At the HSE06 level, NaAg2Cl3 [I4/mmm] shows a cell parameter a of 3.974 Å, a unit cell dimension c of 16.83 Å, a mass density of 4.311 g/cm3, an average nearest-neighbor distance ⟨dNN⟩ of 2.797 Å and a min. internuclear distance of 2.794 Å. According to PBEsol+DMFT, iron incorporated on the iridium sublattice (Fe_Ir) in TaIrNiZn [I-4m2] (1 in 8) has a maximum dynamically screened moment of a d shell in the paramagnetic state of 0.205 Bohr magnetons and a largest equal-time local magnetic moment of any d shell of 1.735 Bohr magnetons. According to r²SCAN, a neutral Nb vacancy in TiNbCo4Al2 [P-4m2] (32-atom cell) has a density of states N(E) averaged over approximately EF ± 0.4 eV of 0.717 states/eV per atom. According to r²SCAN, Mg substituting for Ni in Ni2In3 [P-3m1] (1 in 12) has a density of states N(E) averaged over approximately EF ± 0.4 eV of 0.312 states/eV per atom. At the HSE06 level, a neutral gallium monovacancy (V_Ga) (site 3 of 3) in Ga3AlN3P [Pm] (32-atom cell, from the pure elements) (remark: doubtful: it includes the strain energy of another functional's geometry) shows an energy of formation of 2.2 eV. According to PET-OMAD-S (machine-learned potential), chalcopyrite AgGaS2 [I-42d] has an average volume per atom of 21 Å³ per atom. When it is measured, the volume is 21.15 Å³/atom (diffraction). At the MACE-MPA-0 (machine-learned potential) level, Mg2Co4AsP3 [Amm2] shows a bulk modulus B0 of 128 GPa. At the r²SCAN level, a neutral yttrium monovacancy (V_Y) in Y2HfO5 [C2/c] (32-atom cell) shows a computed width of the largest electronic gap close to EF of 3.791 eV and a computed HOMO-LUMO energy gap ΔEHL of 0.430 eV. At the HSE06 level, lead incorporated on the germanium sublattice (Pb_Ge) (site 4 of 5) in SnGe8Si3 [C2] (1 in 24) shows a computed width of the largest electronic gap close to EF of 0.752 eV and a computed HOMO-LUMO energy gap ΔEHL of 0.752 eV. At the LDA (VWN) level, SnGeIn4Te8 [C2/m] shows a density of states N(E) averaged over approximately EF ± 0.4 eV of 0.308 states/eV per atom. At the PBEsol level, Mg3Y2Au4(10-10) surface [P-3m1] (8.2 Å film) shows an electron work function of 3.3 eV. At the r²SCAN level, a neutral As vacancy (site 2 of 4) in Ga6NAs4Sb [Cm] (36-atom cell) shows an average outward displacement of the defect's nearest neighbors of -0.425 Å and a greatest distance moved by any host atom of 1.291 Å. At the optB88-vdW level, silicon incorporated on the phosphorus sublattice (Si_P) in LaPS [Pnma] (1 in 8) (remark: doubtful: it includes the strain energy of another functional's geometry) shows a substitution energy of 1.1 eV. According to HSE06, palladium incorporated on the rhodium sublattice (Pd_Rh) in RuRhCo [P3m1] (1 in 9) (remark: doubtful: the cells may be in different spin or electronic states, so their differences needn't come from the stated change) has a density of states N(E) averaged over approximately EF ± 0.4 eV of 0.685 states/eV per atom, an electron spin polarization in an energy window around EF of -3.94 % and a total spin moment per cell of 32.59 Bohr magnetons. According to PBEsol, Au substituting for Zn (site 2 of 3) in BaZn5 [Cmcm] (1 in 20) has a substitution energy of -0.5 eV. According to r²SCAN, Ba2Nb2O7(110) surface [C2/m] (6.2 Å film) has an E_vac − E_VBM of 6.2 eV. At the r²SCAN+rVV10 level, Ir substituting for Al (11-fold site) in Pt2Al3 [P-3m1] (1 in 27) shows a density of states N(E) averaged over approximately EF ± 0.4 eV of 0.242 states/eV per atom. According to HSE06, the (010) surface of Zr2Mo3Si4 [P21/c] (10.1 Å film) has a density of states N(E) averaged over approximately EF ± 0.2 eV of 0.376 states/eV per atom. At the r²SCAN level, Zr6RuTe2 [P31m] shows a density of states N(E) averaged over approximately EF ± 0.4 eV of 0.737 states/eV per atom. At the HISS level, KUF6 [R-3] shows a maximum local spin moment of 0.859 Bohr magnetons. According to HSE06, a (10-11) slab of SiO2 (about 14 Å thick) has an electron affinity (EA) of 4.2 eV. At the MS-B86bl level, NbVRu2(110) surface [P4/mmm] (4.1 Å film) (remark: doubtful: it includes the strain energy of another functional's geometry) shows a surface formation energy of 2.8 J/m^2. According to r²SCAN, MgCo3Al2(110) surface [P4/mmm] (4.0 Å film) (remark: doubtful: it includes the strain energy of another functional's geometry) has a surface formation energy of 1.7 J/m^2. At the rev-vdW-DF2 level, WMo2ReSe8 [Pm] shows a density of states N(E) averaged over approximately EF ± 0.4 eV of 0.478 states/eV per atom.